## cubic perovskite potassium magnesium fluoride
r2SCAN+rVV10 results
total magnetic moment per atom: 0.00 μ_B/atom

## RbZr2F9 (Pnma)
r2SCAN meta-GGA results
electronic part of the relative permittivity (εel): 2.72
lowest optical phonon frequency at Γ: 78 cm^-1
highest zone-centre phonon wavenumber with the longitudinal-optical (LO) correction: 569 cm^-1
wavenumber of the lowest infrared-active vibration: 89 cm^-1
static birefringence: 0.78

## CaNi2P2 (I4/mmm)
phonons alone in r2SCAN, at 300 K results
electron λ_mfp (300 K, r2SCAN): 9.9 nm

## Hf6Be23 (Fm-3m)
r2SCAN meta-GGA results
enthalpy of formation: -0.20 eV/atom

## Mg(N3)2 (magnesium azide) (Pnnm)
HSE06 hybrid DFT results
calculated Eg^dir: 5.11 eV

## Pb2Ta2O7 (lead pyrotantalate) (Ima2)
DD-r2SCANH with spin-orbit coupling results
calculated band gap: 3.81 eV

## Rb2CrSe2 (Ibam)
r2SCAN+rVV10 results
enthalpy of formation: -1.06 eV/atom

## AgSc(CO3)2 (R-3)
r2SCAN+D4 results
calculated band gap: 3.28 eV

## Cs2TaVN4 (I-4)
DFT-LDA results
V/N: 18.7 Å³/atom

## AgAlI4 (I41/a)
r2SCAN+rVV10 results
lowest optical phonon frequency: 24 cm^-1
highest zone-centre phonon wavenumber with the longitudinal-optical (LO) correction: 366 cm^-1
frequency of Ag vibrating in phase with its periodic images: 82 cm^-1

## CaNb2O6 (calcium metaniobate) (P-3)
HSE06, of the electrons alone, at long wavelengths results
refraction index: 1.968
birefringence: 0.353
experiment: CaNb2O6 (fersmite, Pbcn): refractive index = 2.18 (single crystal, greatest principal value)

## Sc2Cr3O12 (scandium chromate) (Pbcn)
r2SCAN meta-GGA results
calculated density: 2.64 g/cm3
formation energy with respect to competing phases: -97 meV per atom
energy of cohesion: 5.51 eV/atom

## Ta2WRu (Fm-3m)
PBEsol, harmonic results
lowest Γ-point optical phonon frequency (PBEsol, negative if imaginary): 165 cm^-1
highest Γ-point phonon frequency without LO-TO splitting (PBEsol): 209 cm^-1
lowest phonon frequency at cell-doubling q-points (PBEsol, negative if imaginary): 107 cm^-1
most negative imaginary-mode wavenumber calculated with the PBEsol functional (0 if none): 0 cm^-1
ω_max (PBEsol phonons): 220 cm^-1
centroid of the PBEsol phonon density of states: 162 cm^-1

## CsSnIBr2 (Pmc21)
r2SCAN+rVV10 results
calculated Eg^dir: 0.63 eV
experiment: CsSnIBr2 (alloy, Pm-3m): band gap = 1.65 eV (optical absorption onset)

## NbMoBeB2 (Cmcm)
r2SCAN meta-GGA results
enthalpy of formation: -0.54 eV/atom

## K3SbS4 (R3m)
r2SCAN meta-GGA results
total magnetic moment per atom: 0.00 μ_B/atom

## La3CuGe2 (Pnma)
r2SCAN meta-GGA results
root mean square Fermi velocity: 2.26 10⁵ m/s

## Ba2ZnBr6 (R-3)
r2SCAN meta-GGA results
V/N: 31.3 Å³/atom

## Sr2AlHO3 (I4mm)
r2SCAN meta-GGA results
calculated density: 4.61 g/cm3
formation energy with respect to competing phases: 19 meV per atom
energy of cohesion: 5.24 eV/atom

## SrCdF4 (P4/mmm)
r2SCAN meta-GGA results
total magnetic moment per atom: 0.00 μ_B/atom

## BaPd2P2 (I4/mmm)
r2SCAN meta-GGA results
calculated density: 6.49 g/cm3
formation energy with respect to competing phases: 67 meV per atom
energy of cohesion: 4.24 eV/atom
Fermi-level density of states: 0.62 per eV per atom

## GaPO4 (gallium phosphate) (Pnma)
r2SCAN meta-GGA results
enthalpy of formation: -2.27 eV/atom
experiment: GaPO4 (trigonal, P3121): formation enthalpy = -1413 kJ/mol

## In2AlF9 (P321)
r2SCAN meta-GGA results
remark: without LO-TO splitting
highest optical phonon frequency at Γ: 687 cm^-1

## TiNF (P4/nmm)
r2SCAN+D4 results
calculated density: 3.91 g/cm3